1. VNbTaN3 in P3, no. 143: r2SCAN volume per atom 10.7 Å³/atom
2. PbTa3 in P4/mmm, no. 123: PBEsol volume per atom 18.9 Å³/atom
3. PtLaSb in P3m1, no. 156: HSE06 volume per atom 25.4 Å³/atom
4. ordered SrNiSi2.5Ge0.5 in Amm2, no. 38: BEEF-vdW volume per atom 17.7 Å³/atom
5. NbW4Mo in C2/m, at 4 GPa: HSE06 volume per atom 15.8 Å³/atom
6. Nb3In in Pm-3n: AM05 volume per atom 18.1 Å³/atom; vs observed: volume = 18.64 Å³/atom (diffraction)
7. PtZr6Sb2 in P-62m, no. 189: r²SCAN+SOC volume per atom 22.0 Å³/atom
8. Ag2PdY3 in P-3m1, no. 164: HSE12s volume per atom 23.4 Å³/atom
9. Al2Ag3La in Cmmm, no. 65: PET-MAD-S 1.6 (machine-learned potential) volume per atom 20.0 Å³/atom; vs observed: Al2Ag3La (P6/mmm): volume = 20.21 Å³/atom (diffraction)
10. Al2Ti3La3C2 in Fmmm, no. 69: r2SCAN volume per atom 21.0 Å³/atom
11. NO2 in P-1, at 2 GPa: r²SCAN+D3(BJ) volume per atom 11.4 Å³/atom; vs observed: NO2 (P21/c) at ambient pressure: volume = 13.54 Å³/atom (228 K, diffraction)
12. CSi4 in I-4m2: PET-OMat-S (machine-learned potential) volume per atom 15.9 Å³/atom